DFT results

| Crystal | Symmetry | Functional | Remark | ω_max(Γ) [cm^-1] | lab value |
|---|---|---|---|---|---|
| Fe₃O₂F₂ | #51 | r²SCAN+U | has imaginary modes; without LO-TO splitting | 626 | - |
| K₂AgVS₄ | #70 | r²SCAN+rVV10 | has imaginary modes; without LO-TO splitting | 484 | - |
| BaAlGe | P-6m2 | r2SCAN | without LO-TO splitting | 343 | - |
| Mg(XeF₂)₂(AsF₆)₂ | #55 | r²SCAN+rVV10 | without LO-TO splitting | 758 | - |
| BaSrW₂O₈ | #119 | r2SCAN | without LO-TO splitting | 971 | - |
| CuMg₅O₆ | #12 | r2SCAN | without LO-TO splitting | 577 | - |
| cubic Rb₂KFeF₆ | - | r²SCAN+U | has imaginary modes; without LO-TO splitting | 539 | - |
| V4SiSe4S4 | F-43m | r2SCAN | without LO-TO splitting | 438 | - |
| La₃MnFeS₇ | #173 | r2SCAN | without LO-TO splitting | 378 | - |
| lanthanum tantalum oxynitride | #26 | r2SCAN | without LO-TO splitting | 925 | - |
| Rb₂NaTmCl₆ | #225 | r²SCAN+rVV10 | has imaginary modes; without LO-TO splitting | 312 | - |
| tantalum disulfide | #166 | r²SCAN+rVV10 | has imaginary modes; without LO-TO splitting | 380 | TaS2 (2H, P63/mmc): highest zone-centre phonon = 404 cm⁻¹ (single crystal, 300 K, Raman spectroscopy) |
| Ga₂AlSb₃ | #119 | r²SCAN+rVV10 | without LO-TO splitting | 336 | - |
| Tm₂Mn₂O₇ | #227 | r²SCAN+U | without LO-TO splitting | 727 | highest zone-centre phonon = 597 cm⁻¹ (powder, Raman) |
| CuSbTeO₆ | #163 | PBEsol+U | without LO-TO splitting | 652 | - |
| Bi | C2/m | r²SCAN+rVV10 | has imaginary modes; without LO-TO splitting | 78 | Bi (rhombohedral, R-3m): highest zone-centre phonon = 90 cm⁻¹ (single crystal, 300 K, Raman scattering) |
| PbTeF6 | P21/c | r2SCAN | without LO-TO splitting | 627 | - |
| CuRhSiS₄ | #74 | r2SCAN | without LO-TO splitting | 462 | - |
| PbTi₃O₇ | #11 | r2SCAN | without LO-TO splitting | 824 | - |
| In₃TeSe₃ | #148 | r²SCAN+rVV10 | without LO-TO splitting | 200 | - |
| CsGa₃ | #119 | r2SCAN | without LO-TO splitting | 248 | - |
| Ni₂CoO₂(BO₃) | #55 | r²SCAN+U | without LO-TO splitting | 1358 | - |
| Ba₂PtZrO₆ | #225 | r2SCAN | without LO-TO splitting | 778 | - |
| Na₂PbI₄ | #65 | r²SCAN+rVV10 | without LO-TO splitting | 163 | - |